Computed values

At the DFT-LDA level, InAl2As2Sb (space group Imm2) (+1.6% uniaxial strain along [010]) shows an E(ε) − E(0) of 1.872 meV/atom and a uniaxial stress (tension positive) of 1.431 GPa.

At the r²SCAN level, W2MoGeSi5 (space group Cm) (+2% biaxial strain in the (001) plane) shows a volume of 14.1 Å3/atom.

At the GGA-PBEsol level, FeSi-type RuSi (+2.4% biaxial strain in the (001) plane) (remark: doubtful: the gap is so narrow that the bands may be crossed or inverted) shows a calculated energy band gap of 0.03 eV. In the lab, unstrained RuSi (P213) shows a band gap of 0.26 eV (electrical transport).

According to rVV10, Mo4S3Te5 (space group Cm) (-3.6% uniaxial strain along [010]) has an electron effective mass m* of 0.61 m_e.

According to GGA-PBE, benitoite-type BaZrSi<sub>3</sub>O<sub>9</sub> (on the lattice of BaTiSi3O9) has an orientationally averaged effective hole mass (harmonic average) of 2.901 m_e.

According to PET-OMat-S (machine-learned potential), ReW<sub>2</sub>O<sub>9</sub> (space group P-3m1) (-3% uniaxial strain along [11-20]) has a volume of 14.0 Å3/atom.

At the r²SCAN level, α-quartz SiO2 (space group P3221) shows a volume of 12.6 Å3/atom. In the lab, it shows a volume of 12.56 Å³/atom (298 K, diffraction).

At the GGA-PBE level, Au<sub>2</sub>Cu<sub>2</sub>In<sub>3</sub>Sn (space group Pmm2) (+1% biaxial strain in the (001) plane, other dimensions held) shows a calculated energy band gap of 0.00 eV.

According to r²SCAN+rVV10, TaSTe (space group P-6m2) has an electronic density of states at the Fermi level N(E<sub>F</sub>) of 1.125 states/eV per atom.

At the GGA-PBEsol level, KBiHf2O6 (space group Pmm2) (+3% uniaxial strain along [100], other dimensions held) shows a calculated direct band gap of 3.173 eV.

At the r²SCAN level, PbTi<sub>2</sub>SnO<sub>6</sub> (space group P4mm) (-0.75% biaxial strain in the (110) plane) shows a volume of 13.2 Å3/atom.

At the DFT-LDA level, CoNi<sub>2</sub>Si<sub>6</sub> (space group P-3m1) shows a DOS near E<sub>F</sub> (about ±0.2 eV) of 0.177 states/eV per atom.

According to MACE-MPA-0 (machine-learned potential), BaZnC2O6 (space group R-3m) has a G<sub>VRH</sub> of 25.09 GPa, a polycrystalline Young's modulus (Hill) of 67.65 GPa, a C<sub>11</sub> of 161.2 GPa, a C<sub>12</sub> of 77.13 GPa, a C<sub>13</sub> of 39.96 GPa and a C<sub>33</sub> of 83.83 GPa.

At the DFT-LDA level, MnPTe3 (space group C2/m) (remark: doubtful: it includes the strain energy of another functional's geometry) shows a ΔH<sub>f</sub> of 0.07 eV per atom.

According to GGA-PBE, Pb<sub>2</sub>AlTaO<sub>6</sub> (space group P4/mmm) (-0.5% biaxial strain in the (001) plane) (remark: doubtful) has an electron effective mass m* of 0.43 m_e.

According to r²SCAN, MnSO<sub>4</sub> (space group Cmcm) (spins alternating (001) planes) has a volume of 12.0 Å3/atom. When MnSO4 (Cmcm) is measured, the volume is 12.09 Å³/atom (diffraction).

At the r²SCAN+D3(BJ) level, Rb<sub>4</sub>CdAsP (space group R3m) shows a calculated direct band gap of 1.092 eV.

According to GGA-PBE, Lu2CoNi2B6 (space group Cmmm) has a largest local spin magnetic moment μ<sub>spin</sub> of 0.000 μ_B.

At the GGA-PBE level, Pt<sub>3</sub>Ni<sub>3</sub>Ge<sub>2</sub>Si (space group Pm) (-3% biaxial strain in the (001) plane) shows a calculated energy band gap of 0.00 eV.

According to r²SCAN, K4Cl3Br (space group R-3m) (+1% biaxial strain in the (0001) plane) has an orientationally averaged effective hole mass (harmonic average) of 2.397 m_e, an E(ε) − E(0) of 0.506 meV/atom and a mean in-plane stress (negative in compression) of 0.248 GPa.

At the GFN1-xTB (tight binding) level, SnSi<sub>5</sub>Ge<sub>5</sub>C (space group Pm) (-1% uniaxial strain along [100]) shows a DOS near E<sub>F</sub> (about ±0.4 eV) of 0.148 states/eV per atom, an E(ε) − E(0) of 0.633 meV/atom and a uniaxial stress (tension positive) of -0.961 GPa.

At the HSE06@PBE level, MgZnSe<sub>2</sub> (space group P-4m2) (-0.5% biaxial strain in the (100) plane) shows a calculated direct band gap of 2.653 eV.

At the GGA-PBE level, Cu<sub>3</sub>ZnO<sub>4</sub> (space group Cmmm) shows a total magnetic moment per atom of 0.00 μB per atom.

At the GGA-PBEsol level, pyrite CoS<sub>2</sub> (at 4.5 GPa) shows a volume of 12.6 Å3/atom. Experiment gives CoS2 (Pa-3) at ambient pressure a volume of 14.16 Å³/atom (295 K, diffraction).

At the GGA-PBEsol level, InScN<sub>2</sub> (space group P3m1) shows a K<sub>0</sub> of 139 GPa.

According to DFT-LDA, BiSb<sub>3</sub>Se<sub>3</sub>Te<sub>3</sub> (space group R3m) (at 1.5 GPa) has a volume of 28.0 Å3/atom.

At the Vashishta (force field) level, 4H-SiC (space group P6<sub>3</sub>mc) (+0.5% uniaxial strain along [0001]) shows an E(ε) − E(0) of 0.296 meV/atom and a uniaxial stress (tension positive) of 1.863 GPa.

According to PET-OMAD-S (machine-learned potential), HfZrTi<sub>2</sub>O<sub>8</sub> (space group Cm) has a volume of 13.1 Å3/atom.

According to PET-OMat-S (machine-learned potential), InAl<sub>2</sub>P<sub>2</sub>As (space group I-4m2) has a C<sub>44</sub> of 49.79 GPa.

At the DFT-LDA level, LiF (+1.6% uniaxial strain along [001], other dimensions held) shows an E(ε) − E(0) of 0.430 meV/atom and a uniaxial stress (tension positive) of 2.373 GPa.

At the SevenNet-l3i5 (machine-learned potential) level, BaPbRu<sub>2</sub>O<sub>6</sub> (space group P4<sub>2</sub>/mcm) shows a ΔH<sub>f</sub> of -1.31 eV per atom.

According to GGA-PBEsol, zinc-blende CdO (+2% biaxial strain in the (110) plane) has a frequency of the lowest Γ-point optical mode (negative values denote imaginary frequencies) of 315.5 cm^-1.